First-principles data

compound  space group  case  functional  result  experiment
wolframite-type WNiO4  -  -3% biaxial strain in the (100) plane  PBEsol  a-axis length 4.691 Å; b-axis length 5.456 Å; c lattice constant 4.760 Å; crystal density 8.355 g/cm3; nearest-neighbor distance averaged over all atoms 1.876 Å; shortest center-to-vertex distance in the O coordination polyhedron 1.820 Å  WNiO4 (P2/c): a = 4.599, b = 5.664, c = 4.91 Å (powder X-ray diffraction, on the paper's own axes)
edgarbaileyite (Hg6Si2O7)  -  -1.6% uniaxial strain along [100]  PBE+D3(BJ)  a-axis length 11.74 Å; b-axis length 7.680 Å; c lattice constant 6.079 Å; crystal density 8.829 g/cm3; nearest-neighbor distance averaged over all atoms 1.851 Å; shortest center-to-vertex distance in the Si coordination polyhedron 1.623 Å  Hg6Si2O7 (C2/m): a = 11.725, b = 7.698, c = 5.967 Å (Guinier X-ray powder diffraction, on the paper's own axes); unstrained Hg6Si2O7 (edgarbaileyite, C2/m): density 9.4 g/cm³ (directly measured)
GeSiO4  P-6m2, hexagonal  at 4 GPa  r2SCAN  a-axis length 5.366 Å; c lattice constant 8.758 Å; crystal density 2.504 g/cm3; nearest-neighbor distance averaged over all atoms 1.616 Å; shortest center-to-vertex distance in the Ge coordination polyhedron 1.696 Å; maximum first-shell bond length around germanium 1.697 Å  -
Cs2SnPbCl3Br3  Pm  at 1.5 GPa  PBE  a-axis length 7.760 Å; b-axis length 5.950 Å; c lattice constant 7.768 Å; crystal density 4.343 g/cm3; relative volume change -6.859 %  -
RuPdZnPb  P4mm  -0.8% biaxial strain in the (001) plane  PBEsol  a-axis length 3.200 Å; c lattice constant 6.224 Å; crystal density 12.51 g/cm3; nearest-neighbor distance averaged over all atoms 2.693 Å; shortest center-to-vertex distance in the Pd coordination polyhedron 2.676 Å; maximum first-shell bond length around palladium 3.390 Å  -
Ta4Fe2Cs2O13  C2/m, monoclinic  -  PBE+U  a-axis length 17.33 Å; b-axis length 3.966 Å; c lattice constant 9.597 Å; lattice parameter β (conventional cell) 102.1 °  -
InTeI  -  two-dimensional crystal  PBE  a-axis length 7.847 Å; b-axis length 8.555 Å; nearest-neighbor distance averaged over all atoms 2.783 Å; height difference Δz between the highest and lowest atoms 5.079 Å; shortest center-to-vertex distance in the Te coordination polyhedron 2.844 Å; maximum first-shell bond length around tellurium 2.895 Å  -
chalcopyrite InCuSe2  I-42d, tetragonal  -1% uniaxial strain along [001]  PBE  a-axis length 5.881 Å; c lattice constant 11.68 Å; crystal density 5.527 g/cm3; nearest-neighbor distance averaged over all atoms 2.492 Å; shortest center-to-vertex distance in the Se coordination polyhedron 2.439 Å; maximum first-shell bond length around selenium 2.652 Å  unstrained InCuSe2 (I-42d): density 5.75 g/cm³; unstrained InCuSe2 (chalcopyrite, I-42d): a = 5.785, c = 11.57 Å (298 K)